Calculated properties

## monoclinic NdP5 (space group P2_1/m), (100)-oriented surface
r²SCAN results
remark: 4f levels left out
ionization potential (IP): 4.0 eV

## ZnIn2Te4 (space group I-4)
r²SCAN+rVV10 results
formation energy: -0.5 eV per atom

## monoclinic MnKI3 (space group P2_1/c)
HSE results
calculated direct band gap: 4.59 eV
calculated band gap in the presence of spin-orbit coupling: 4.44 eV
density: 3.21 g/cm³
signed distance to the hull of all other phases (positive above): 12 meV atom⁻¹

## monoclinic SiI2Cl (space group C2/m)
r²SCAN results
density: 3.17 g/cm³
signed distance to the hull of all other phases (positive above): 18 meV atom⁻¹
E_coh: 2.84 eV per atom

## Ga2AlTe3 (space group C2/m)
r²SCAN+rVV10 results
V/N: 31 Å³ per atom

## SrV3O7 (space group Pmmn)
r²SCAN+DMFT at 600 K, paramagnetic results
largest DMFT instantaneous local moment m_inst along the spin quantisation axis: 1.58 Bohr magnetons
DMFT long-time local moment along one axis in the paramagnetic state, maximum over sites: 1.01 Bohr magnetons
paramagnetic DFT+DMFT gap: 1.42 eV

## thortveitite-type Co2P2O7
r²SCAN+U+rVV10 results
V/N: 11 Å³ per atom
lab value: volume 11.36 Å³/atom (298 K, diffraction)

## rhombohedral AgSb2Te4 (space group R-3m)
r²SCAN+rVV10 results
density: 6.84 g/cm³
signed distance to the hull of all other phases (positive above): -1 meV atom⁻¹
E_coh: 2.80 eV per atom
electronic DOS g(EF): 0.41 per eV per atom

## rhombohedral Sb2SiTe4 (space group R-3m)
r²SCAN+D4 results
bulk modulus: 31 GPa

## LiSCN (space group Pnma)
r²SCAN+rVV10 results
density: 1.85 g/cm³
signed distance to the hull of all other phases (positive above): 118 meV atom⁻¹
E_coh: 4.76 eV per atom

## tetragonal SnIn2S (space group I-42d)
r²SCAN+rVV10 results
V/N: 31 Å³ per atom

## triclinic Ti4MnNiZnMgO12 (space group P1)
r²SCAN+U results
net spin moment: 0.0 Bohr magnetons per atom

## trigonal TaGa3Pb3Si2O14 (space group P321)
r²SCAN results
formation energy: -2.3 eV per atom

## KBaBO3 (space group C2/m)
r²SCAN+rVV10, harmonic results
min. optical phonon freq. at Γ (DFT-r2SCAN, neg. if imag.): 73 cm^-1
highest Γ-point phonon frequency without LO-TO splitting (r2SCAN): 1250 cm^-1
r2SCAN frequency of the softest cell-doubling mode (imaginary shown as negative): 18 cm^-1
r2SCAN most negative phonon frequency (0 if no imaginary modes): 0 cm^-1
highest lattice vibrational frequency from the r2SCAN meta-GGA: 1323 cm^-1
centre of gravity of the r²SCAN vibrational density of states: 402 cm^-1

## rhombohedral SnBaF6 (space group R-3)
HSE results
calculated direct band gap: 7.92 eV

## tetragonal AgBaTeF (space group P4/nmm)
r²SCAN results
bulk modulus: 46 GPa

## tetragonal Ni2Mg2H5 (space group P4/mmm), (102)-oriented surface, no spin
r²SCAN results
surface energy σ: 0.7 J/m2

## antifluorite Na2Te
r²SCAN results
formation energy: -1.1 eV per atom
lab value: formation enthalpy -84 kcal/mol (298 K)

## wurtzite MgTe
r²SCAN+rVV10 results
density: 3.77 g/cm³
signed distance to the hull of all other phases (positive above): -493 meV atom⁻¹
E_coh: 3.19 eV per atom
lab value: density 3.85 g/cm³ (wurtzite); MgTe (phase not stated): cohesive energy 2.86 eV per atom (heats of formation)

## tetragonal Ga3Ta5 (space group I4/mcm)
r²SCAN results
bulk modulus: 199 GPa

## tetragonal CdCaTe2 (space group I-42d)
r²SCAN+rVV10 results
modulus of rigidity (G): 5 GPa
Young's modulus: 15.5 GPa

## inverse perovskite SnEu3O
r²SCAN, at 300 K with vibrations results
r2SCAN volume at room temperature including vibrational effects: 25.43 Å³ per atom

## NaAgGa2O4 (space group P21), no spin
r²SCAN results
V/N: 13 Å³ per atom

## CuAu-type In0.5Ga0.5As
r²SCAN+rVV10 results
modulus of rigidity (G): 36 GPa
Young's modulus: 92 GPa